DFT results

r²SCAN gives Li<sub>2</sub>MnCr<sub>3</sub>O<sub>8</sub> (space group P6<sub>3</sub>mc) (fixed Li<sub>2</sub>MnV<sub>3</sub>O<sub>8</sub> cell) a net magnetic moment of 0.8 μB/atom.
PBE+U predicts that Gd<sub>2</sub>Ir<sub>2</sub>RhAl<sub>9</sub> (space group Cmcm) has a net magnetic moment of 0.0 μB/atom.
GFN1-xTB (tight binding) predicts that Rh (space group Fm-3m) has a longitudinal speed of sound in a polycrystal of 5.034 km/s, a transverse speed of sound in a polycrystal of 2.639 km/s and an elastic Debye temperature of 362.4 K. When Rh (Fm-3m) is measured, the longitudinal speed of sound is 6190 m/s, or 6.19 km/s (fcc, 293 K), the transverse speed of sound is 3470 m/s and the Debye temperature is 480 K (low-temperature value).
mBJ gives Zr<sub>3</sub>Si<sub>3</sub>N<sub>8</sub> (space group R3) a calculated smallest direct gap of 3.225 eV.
PET-OMat-S+D3(BJ) (machine-learned potential) gives InSb (space group F-43m) (on the lattice of GaSb) a shear modulus (Hill average) of 6.12 GPa, a Young's modulus (Hill average) of 18.01 GPa, an elastic constant C11 of 106.7 GPa, an elastic constant C12 of 103.0 GPa, an elastic constant C44 of 12.92 GPa and a Poisson's ratio (Hill average) of 0.471. Experimentally, unstrained InSb (F-43m) has a shear modulus of 22.1 GPa (isotropic average of measured elastic constants), a C12 of 36.45 GPa (300 K, ultrasound) and a Poisson's ratio of 0.298 (isotropic average of measured elastic constants). Experimentally, unstrained InSb (cubic, F-43m) has a C44 of 30.2 GPa (single crystal, 298 K). Experimentally, unstrained InSb (sphalerite, F-43m) has a C11 of 66.9 GPa (single crystal, 300 K). Experimentally, unstrained InSb (zincblende, F-43m) has a Young's modulus of 61.9 GPa (isotropic polycrystal average).
GGA-PBEsol gives RuNiCuAl (space group P4mm) (+1% uniaxial strain along [001]) a lattice constant a of 2.903 Å, a lattice constant c of 5.723 Å, a density of 8.616 g/cm³, a mean distance to the nearest neighbour of 2.475 Å, a shortest distance from Ru to its first shell of neighbours of 2.545 Å and a longest distance from Ru to its first shell of neighbours of 2.903 Å.
GGA-PBE predicts that Li2ZrMoO4 (space group P-6m2) has a formation energy of -2.1 eV/atom.
PET-OMat-S (machine-learned potential) predicts that antiperovskite La<sub>3</sub>InN (space group Pm-3m) has a volume of 27 Å³/atom. Measurements on it find a volume of 26.96 Å³/atom (diffraction).